Ga3Al2PAs4 (R3m), -0.8% uniaxial strain along [11-20]
functional: PBEsol
strain energy: 0.512 meV atom⁻¹
uniaxial stress σ (positive in tension): -0.927 GPa

trigonal GeSi5C6 (P3m1), at the lattice parameters of SnSi5C6
functional: HSE06
calculated energy band gap: 2.61 eV

CaCl2-type RuO2
functional: LDA
remark: doubtful: it includes the strain energy of another functional's geometry
enthalpy of formation: -1.41 eV per atom
experiment: RuO2 (P42/mnm): formation enthalpy -72.8 kcal/mol, or -1.05 eV/atom (298 K)

Ir3Al5 (P2/m)
functional: PET-MAD-S 1.6 (machine-learned potential)
Voigt–Reuss–Hill shear modulus: 61.12 GPa
E_VRH: 158.4 GPa
Poisson's ratio (Hill): 0.296
polycrystalline longitudinal sound velocity: 4.716 km/s
S-wave velocity of the polycrystalline material: 2.540 km/s
elastic Debye temperature θ_D: 337.9 K

HfAg3S4 (P-43m)
functional: SCAN
density of states within about 0.2 eV of the Fermi energy: 0.765 states/eV per atom

CaSc2Ni3 (P4/mmm)
functional: LDA
enthalpy of formation: -0.38 eV per atom

La2CoRh2Ni (C2/m), -0.8% uniaxial strain along [010]
functional: r2SCAN
longest Co–neighbour distance in the first coordination sphere: 2.640 Å
mean transverse normal strain: 0.278 %

orthorhombic Ta3P5 (Cmcm), biaxial ε_∥ = +1.5%, (010) plane
functional: PBEsol
remark: doubtful: this method may have relaxed the cell to another structure than the given one
volume per atom: 17.4 Å3/atom

hexagonal InCuTi4C2 (P-6m2)
functional: r2SCAN
density of states within about 0.2 eV of the Fermi energy: 0.735 states/eV per atom

tetragonal SnMg2SiN4 (I-42m)
functional: r2SCAN+D3(BJ)
enthalpy of formation: -0.92 eV per atom

trigonal TeP2O6F2 (P-3), +1% biaxial strain in (0001), no Poisson relaxation
functional: r2SCAN+D3(BJ)
calculated energy band gap: 4.18 eV

Mg2GeO4 (Imma), +2% uniaxial strain along [001], other dimensions held
functional: PET-OMat-S (machine-learned potential)
remark: without LO-TO splitting
maximum zone-center phonon frequency (no LO-TO splitting): 738 cm^-1
experiment: unstrained Mg2GeO4 (Fd-3m): highest zone-centre phonon 777 cm⁻¹ (powder, Raman)